YPtBi [F-43m] / PBEsol (remark: without LO-TO splitting) / maximum zone-center phonon frequency (no LO-TO splitting): 164 cm-1
AgTa₂ [Cmmm], cell parameters taken from Mo₂Ag / PBEsol / mean density of states in a window of roughly ±0.2 eV centred on EF: 0.802 states/eV per atom
TiPtSe4 [P-3m1] / r2SCAN+rVV10 (remark: doubtful: it includes the strain energy of another functional's geometry) / E_f: -0.85 eV per atom
GeSi₃ [P-6m2], (11-20)-plane biaxial strain: +1.5%, cell clamped out of plane / PET-OMAD-S (machine-learned potential) / strain-induced change in total energy: 5.774 meV/atom / mean biaxial stress (tension positive): 2.897 GPa
Nb₂SrBaO₆ [P4/mmm], at p = 5 GPa / MS2 / mean density of states in a window of roughly ±0.2 eV centred on EF: 0.251 states/eV per atom
GaIn₃P₂As₂ [Cm], (010) biaxial strain, ε = +0.8% / SCAN (remark: doubtful: so small a gap may close between the k-points) / theoretical energy gap: 0.06 eV
Zr₂P₂ClBr, two-dimensional structure, under an in-plane biaxial strain of +1% / PBEsol (remark: doubtful) / CBM depth below vacuum: 4.04 eV
germanium monosulfide (GeS), two-dimensional structure, cell parameters taken from GeSe / PBEsol / me*: 0.28 m0
Co2NiSi6 [I4/mmm], +2% uniaxial strain along [100], other dimensions held / PBE / average nearest-neighbor distance: 2.325 angstrom / shortest Si nearest-neighbour distance: 2.309 angstrom / longest Si bond length in the first coordination shell: 2.369 angstrom
WAsI [Pm], -1.5% biaxial strain in the (001) plane / rev-vdW-DF2 / atomic volume: 22.9 A^3/atom
manganese metastannate (MnSnO₃) [R3c], (0001) biaxial strain, ε = -1.5% / PBEsol / maximum site-projected spin moment: 4.300 μB / strain-induced change in total energy: 5.231 meV/atom / mean biaxial stress (tension positive): -4.545 GPa
Al4P2AsSb [Pmm2] / GFN1-xTB (tight binding) / atomic volume: 22.2 A^3/atom
SrZrO3 [Pnma], -0.75% uniaxial strain along [010] / rev-vdW-DF2 / me*: 0.66 m0
Ti₂ZrN₃ [I4/mmm] / PBEsol / lattice parameter along the a axis: 3.078 angstrom / unit cell dimension c: 13.00 angstrom / mass density: 6.173 g/cc / average nearest-neighbor distance: 2.085 angstrom / shortest Zr nearest-neighbour distance: 2.176 angstrom / longest Zr bond length in the first coordination shell: 2.213 angstrom
nickel (Ni), (111) biaxial strain, ε = -1% / r²SCAN / mean density of states in a window of roughly ±0.2 eV centred on EF: 1.242 states/eV per atom / Fermi-surface average of vF: 3.518 10⁵ m/s / spin polarisation in the vicinity of the Fermi level: -77.18 % / maximum site-projected spin moment: 0.728 μB [measured: unstrained Ni (Fm-3m): ordered moment 0.6 μB (for Ni, reduced to saturation at 0 K)]
MoW₂S₅Se [Cm], -1% [010] uniaxial strain / PBE (remark: doubtful) / me*: 0.55 m0